Simulation summary

Mg3H2Cl4 in I4/mmm
functional: PBEsol
cell volume per atom: 21.4 A^3/atom

Pt3Pd2 in C2/m
functional: EAM (force field)
cell volume per atom: 14.8 A^3/atom

mixed-valence perovskite CsAuI3
functional: PBE
cell volume per atom: 44.9 A^3/atom
experimental value: volume = 41.49 Å³/atom (297 K, diffraction)

ordered GaAs0.75P0.25 in P-43m
functional: LDA
cell volume per atom: 21.6 A^3/atom

KFe2As2 in I4/mmm
functional: PET-OMat-S (machine-learned potential)
cell volume per atom: 20.0 A^3/atom

WTeSe in P63mc
functional: rev-vdW-DF2
cell volume per atom: 23.0 A^3/atom

Na2AlInSi4O12 in C2
functional: PBE
cell volume per atom: 11.2 A^3/atom

CdS in P63/mmc
functional: r2SCAN
cell volume per atom: 20.7 A^3/atom
experimental value: CdS (F-43m): volume = 24.81 Å³/atom (diffraction)

HfTiGe2O8 in I-4m2
functional: WC
cell volume per atom: 11.1 A^3/atom

InAl2As3 in I-4m2
functional: PBEsol+D3(BJ)
cell volume per atom: 23.9 A^3/atom

CoNi3Si2 in P21/m
functional: PBEsol
cell volume per atom: 10.5 A^3/atom

ZrTiO4 in P2/c
functional: SevenNet-0 (machine-learned potential)
cell volume per atom: 13.3 A^3/atom